Computed values

CrAu<sub>4</sub> (space group I4/m) was studied in PBE, where its net magnetic moment μ equals 0.76 Bohr magnetons per atom. Within PBE, CoFe (space group R-3m) is found to have a net magnetic moment μ of 2.09 Bohr magnetons per atom. In experiments on CoFe (Pm-3m), the saturation moment per atom is 2.42 μB (ordered alloy). Within PBE, EuSrSeTe (space group R3m) (-1.5% uniaxial strain parallel to [0001]) is found to have a net magnetic moment μ of 1.75 Bohr magnetons per atom. MnNiF<sub>4</sub> (space group Cmmm) (-2.4% uniaxial strain parallel to [100]) was studied in PBE0, where its net magnetic moment μ equals 0.50 Bohr magnetons per atom. Within PBE, VFeSi (space group Pnma) is found to have a net magnetic moment μ of 0.11 Bohr magnetons per atom. Within PBE, LiSr<sub>2</sub>CoN<sub>2</sub> (space group P4<sub>2</sub>/mnm) (FM state) is found to have a net magnetic moment μ of 0.33 Bohr magnetons per atom. FePtNi<sub>4</sub> (space group P3m1) ((0001) plane strained biaxially by +1%) was studied in PBE, where its net magnetic moment μ equals 0.92 Bohr magnetons per atom. FeNi<sub>2</sub> (space group Cmmm) was studied in AM05, where its net magnetic moment μ equals 1.32 Bohr magnetons per atom. Measurements on FeNi2 (alloy, Fm-3m) find a saturation moment per atom of 1.444 μB (2 K, SQUID). Within LDA, FeCo3 (space group Cmmm) (+2.4% biaxial strain in the (001) plane, other dimensions held) is found to have a net magnetic moment μ of 1.59 Bohr magnetons per atom. Within r2SCAN, SrMn2F8 (space group I422) is found to have a net magnetic moment μ of 0.00 Bohr magnetons per atom. NbNi<sub>3</sub> (space group Pm-3m) was studied in PBE, where its net magnetic moment μ equals 0.17 Bohr magnetons per atom. Within PBEsol, FeBi (space group Cmcm) (remark: not the ground state) is found to have a net magnetic moment μ of 0.00 Bohr magnetons per atom.